How well do first-principles methods describe GdZnAsO (P4/nmm)?

Lattice constant c. Calculations give 8.782 Å with DFT-PBEsol. In the lab it is 8.894 Å (powder).

Lattice constant a. Calculations give 3.934 Å with DFT-PBEsol. In the lab it is 3.976 Å (single crystal, single-crystal X-ray diffraction).